## Eu2W3O12 (europium(III) tungstate) (space group C2/c)
PBE0 results
cell parameter a: 7.714 Å
lattice constant b: 11.497 Å
c-axis length: 11.471 Å
unit-cell angle β: 109.51 °

## FeB-type YNi (space group Pnma)
rVV10 results
ΔH_f: -0.46 eV per atom

## TiOBr (titanium oxybromide) (space group Pmmn)
DFT (PBE) results
remark: it relaxed far from the starting structure
ΔH_f: -2.14 eV per atom

## wolframite-type magnesium tungstate (space group P2/c)
PBE0 results
remark: without LO-TO splitting
highest Γ-point phonon frequency: 942 cm⁻¹
measured: highest zone-centre phonon 916.8 cm⁻¹ (wolframite, single crystal, Raman scattering)

## rock-salt TaC (space group Fm-3m)
MS2 results
aggregate shear modulus: 233 GPa
Young's modulus of a randomly oriented polycrystal: 572 GPa
Poisson's ratio (polycrystalline average): 0.227
elastic modulus C11: 786 GPa
elastic modulus C12: 130 GPa
elastic modulus C13: 130 GPa
measured: shear modulus 221 GPa, Young's modulus 550 GPa, Poisson's ratio 0.24 (face centered cubic), C11 595 GPa (B1, single crystal, ultrasonics), C12 150 GPa (B1, single crystal, neutron data)

## hexagonal chromium monohydride
DFT (PBE) results
elastic modulus C33: 470 GPa
elastic modulus C44: 190 GPa
elastic modulus C66: 134 GPa

## O18Pb2Se5V3 (space group Pnma)
r²SCAN+rVV10 results
remark: in its own antiferromagnetic order
magnetic moment: 0.00 Bohr magnetons per atom

## K3Ta2AsSe11 (space group Cc)
DFT (r2SCAN) results
ΔH_f: -0.85 eV per atom

## MoO7SeZn2 (space group P2_1)
BLYP results
remark: it relaxed far from the starting structure
cell parameter a: 5.427 Å
lattice constant b: 9.519 Å
c-axis length: 7.764 Å
unit-cell angle β: 87.75 °

## cubic cesium lead chloride (space group Pm-3m)
optB88-vdW results
elastic modulus C33: 59.1 GPa
elastic modulus C44: 5.2 GPa
elastic modulus C66: 5.2 GPa
measured: C44 5.04 GPa (by ultrasound)

## Cs3Bi2Br9 (space group P-3m1), on the r2SCAN+rVV10 structure
QSGW results
theoretical electronic band gap: 4.72 eV
measured: optical gap 2.46 eV (layered vacancy-ordered perovskite, powder, UV-vis reflectance)

## α-titanium silicon carbide
revTPSS results
elastic modulus C33: 372 GPa
elastic modulus C44: 168 GPa
elastic modulus C66: 146 GPa

## CdMoTeO6 (cadmium telluromolybdate) (space group P-42_1m)
r²SCAN, corrected for spin-orbit coupling results
theoretical electronic band gap: 3.52 eV
measured: band gap 3.59 eV (tetragonal)

## B11 AgZr (space group P4/nmm)
r²SCAN+rVV10 results
ΔH_f: -0.12 eV per atom

## LiOH (space group P4/nmm)
B3LYP results
V/N: 9.9 Å³/atom
measured: volume 9.08 Å³/atom (diffraction)

## Ge2Na2Se6Zn (space group I4/mcm)
AM05 results
ΔH_f: -0.61 eV per atom